First-principles data

formula, space group, system, experimental value, theory, result
Cr2S2O9, Fdd2, -, -, PBE+U, formation enthalpy -1.55 eV/atom
tetragonal ordered InCl₀.₅Br₀.₅, #123, -, -, PBE, density 4.726 g/cc; ⟨dNN⟩ 3.379 Å; lattice parameter along the a axis 3.932 Å; lattice parameter c 7.842 Å; average of the 14 shortest interatomic distances from the In site 3.628 Å
triclinic ordered InP₀.₂₅As₀.₂₅Sb₀.₅, #1, -, -, PBE, atomic volume 32.1 Å³/atom
monoclinic Pb₂CGe, #8, -, -, PBEsol, DOS near EF (about ±0.2 eV) 0.166 states/eV per atom
trigonal Al₂GaP₃, #156, using the InAl₂P₃ cell parameters, -, HSE06, calculated E_gap 2.34 eV
orthorhombic MnNbB₄, #47, +3% [010] uniaxial strain, -, PBEsol, lattice parameter along the a axis 3.033 Å; b 3.259 Å; lattice parameter c 5.180 Å; density 6.197 g/cc; ⟨dNN⟩ 1.927 Å; minimum first-shell distance around Mn 2.347 Å
Sc3C2I, P-3m1, -, -, PBE, density 4.611 g/cc; ⟨dNN⟩ 2.439 Å; lattice parameter along the a axis 3.507 Å; lattice parameter c 9.666 Å; first-shell ⟨d⟩ at the Sc site 2.368 Å
tetragonal Nb₂PbBaO₆, #123, -, -, SevenNet-0 (machine-learned potential), atomic volume 14.1 Å³/atom
Au2PbSnO4, P-3m1, -, -, MACE-MPA-0 (machine-learned potential), formation enthalpy -0.84 eV/atom
orthorhombic BTO, -, +2.4% (001) biaxial strain, unstrained BaTiO3 (Amm2): volume = 12.85 Å³/atom (diffraction), LDA, atomic volume 12.7 Å³/atom
orthorhombic NiCoSrBaO₅, #47, -1.5% (100) biaxial strain, -, PBE, largest Sr–ligand distance in the first coordination shell 2.748 Å; lattice strain Δd/d0 of the (100) planes 1.375 %
monoclinic ZnCd₆STe₆, #8, +0.5% (100) biaxial strain, -, PBEsol, largest Cd–ligand distance in the first coordination shell 2.825 Å; lattice strain Δd/d0 of the (100) planes -0.427 %
Sc2O3, P-3m1, -, Sc2O3 (Ia-3): band gap = 6.3 eV, PBEsol, calculated Eg (direct) 3.851 eV
monoclinic ordered Sc₀.₇₅In₀.₂₅N, #12, +1% (001) biaxial strain, -, PBEsol, calculated E_gap 0.92 eV
rhombohedral MnNi, #166, +1.5% (0001) biaxial strain, unstrained MnNi (P4/mmm): volume = 11.89 Å³/atom (diffraction), MEAM (force field), atomic volume 11.9 Å³/atom
orthorhombic ordered InP₀.₅As₀.₅, #43, -, -, PBEsol, lattice parameter along the a axis 8.463 Å; b 8.470 Å; lattice parameter c 11.94 Å; density 5.206 g/cc; ⟨dNN⟩ 2.571 Å